{"formula": "antimonselite (diantimony triselenide)", "xc": "HSE06+D3", "computed E_g^dir [eV]": 1.461, "lab value": "smallest direct gap 1.17 eV (orthorhombic, 298 K)"}
{"formula": "NaCd2GaSe4", "sg": "I-4, No. 82", "xc": "r²SCAN+rVV10", "computed E_g^dir [eV]": 1.413}
{"formula": "lanthanum sulfofluoride", "sg": "P-6m2, No. 187", "xc": "hybrid DFT (HSE06)", "computed E_g^dir [eV]": 2.574, "lab value": "LaSF (tetragonal, PbFCl type, P4/nmm): optical gap 3.0 eV (diffuse reflectance)"}
{"formula": "rhombohedral KNbO3", "sg": "R3m", "xc": "MGGAC", "computed E_g^dir [eV]": 3.822}
{"formula": "HgZn3S4", "sg": "P-43m", "xc": "WC", "computed E_g^dir [eV]": 1.148}
{"formula": "Ag2ZnSiS4", "sg": "I-4", "xc": "DD-r²SCANH", "computed E_g^dir [eV]": 3.404, "lab value": "Ag2ZnSiS4 (Pc): optical gap 3.28 eV (at an unstated temperature, by diffuse reflectance spectroscopy)"}
{"formula": "Mg5TeSe4", "sg": "Immm, No. 71", "xc": "DFT (r2SCAN)", "computed E_g^dir [eV]": 1.534}
{"formula": "Ga5AlP2As4", "sg": "R3, No. 146", "case": "+3.6% uniaxial strain along [1-100], other dimensions held", "xc": "DD-r²SCANH", "computed E_g^dir [eV]": 1.387}